When unstrained TaMoN (P4/nmm) is measured, the volume is 12.34 Å³/atom (diffraction). At the DFT-PBE level, TaMoN (P4/nmm) (-0.8% uniaxial strain along [100]) shows a volume of 12.5 Å³ per atom. At the DFT-PBE level, Al2NaP (#180) shows a volume of 21.3 Å³ per atom.